Calculated properties

DFT (LDA) run on Ge₆SiSn₅ (space group P31m, #157) finished: cell volume per atom = 26.8 Å³/atom
PET-OMat-S+D3(BJ) (machine-learned potential) run on BiSbSe₃ (space group R3m, #160) finished: cell volume per atom = 27.4 Å³/atom
revPBE run on Al (aluminum) (space group Fm3̄m, #225) finished: cell volume per atom = 16.7 Å³/atom [lab value: volume 16.41 Å³/atom (diffraction)]
DFT-PBEsol run on BFeNi (space group Ima2, #46) finished: cell volume per atom = 8.6 Å³/atom
DFT-PBE run on PbCaZr2O6 (space group I-42m) finished: cell volume per atom = 13.8 Å³/atom
r2SCAN+rVV10 run on CoFeMn₂ (space group F4̄3m, #216) (remark: doubtful) finished: cell volume per atom = 12.9 Å³/atom
DFT-PBEsol run on LiAgF4 (space group P21/c) finished: cell volume per atom = 13.4 Å³/atom
DFT (LDA) run on Al₃AsInP₃ (space group Cm, #8) finished: cell volume per atom = 21.7 Å³/atom
DFT-PBE run on Ti₂C (dititanium carbide) (space group Fd3̄m, #227) finished: cell volume per atom = 13.4 Å³/atom
DFT-PBEsol run on Al₇As₄BSb₄ (space group Pm, #6) finished: cell volume per atom = 24.8 Å³/atom
SevenNet-l3i5+D3(BJ) (machine-learned potential) run on CaCd₃Cl₁₂Rb₄ (space group Im3̄m, #229) finished: cell volume per atom = 29.0 Å³/atom
PET-OMat-S+D3(BJ) (machine-learned potential) run on CdHgS₂ (space group P6₃mc, #186) finished: cell volume per atom = 25.6 Å³/atom
DFT-PBE run on In2AsSb (space group P-4m2) finished: cell volume per atom = 33.3 Å³/atom
SevenNet-l3i5 (machine-learned potential) run on HfGeO₄ (hafnium germanate) (space group Cmmm, #65) finished: cell volume per atom = 11.2 Å³/atom [lab value: HfGeO4 (I41/a): volume 10.34 Å³/atom (diffraction)]
DFT-PBEsol run on fcc platinum finished: cell volume per atom = 15.0 Å³/atom [lab value: volume 15.09 Å³/atom (diffraction)]
DFT-PBE run on HLaO (space group P4/nmm, #129) finished: cell volume per atom = 15.6 Å³/atom